When Cs2AgAlBr6 (No. 225) is calculated with DFT (LDA), the volume is 28.7 Å3/atom. When TiTaW6 (No. 47) (ε_biax = +0.8% in the (001) plane) is calculated with PET-MAD-S 1.6 (machine-learned potential), the volume is 16.4 Å3/atom. When K3In3Bi2 (P-6m2) is calculated with PET-OMat-S (machine-learned potential), the volume is 39.5 Å3/atom. When SnSiO4 (No. 20) (uniaxial strain ε = +1.6% along [100]) is calculated with SevenNet-l3i5 (machine-learned potential), the volume is 17.7 Å3/atom. We ran rev-vdW-DF2 on protactinium mononitride (No. 186) and found that its volume is 18.2 Å3/atom. We ran DFT-PBEsol on Hf8C3N3 (No. 12) (C2/m chemical order, 33% hetero-pairs) and found that its volume is 13.4 Å3/atom. When Cd2PbP2 (No. 115) is calculated with vdW-DF-cx, the volume is 22.9 Å3/atom. We ran DFT-PBE on HgMgSe2 (No. 156) and found that its volume is 28.8 Å3/atom. We ran revPBE+D3(BJ) on zinc-blende CdS (F-43m) and found that its volume is 25.0 Å3/atom. In the lab, it shows a volume of 24.81 Å³/atom (diffraction). We ran DFT-PBEsol on Sn5Si2C3 (No. 8) and found that its volume is 19.3 Å3/atom. We ran PET-OMat-S (machine-learned potential) on InRu (No. 221) and found that its volume is 16.9 Å3/atom. We ran DFT-r2SCAN on TaNbIr2 (No. 123) (ε_biax = +1.6% in the (001) plane) and found that its volume is 16.2 Å3/atom.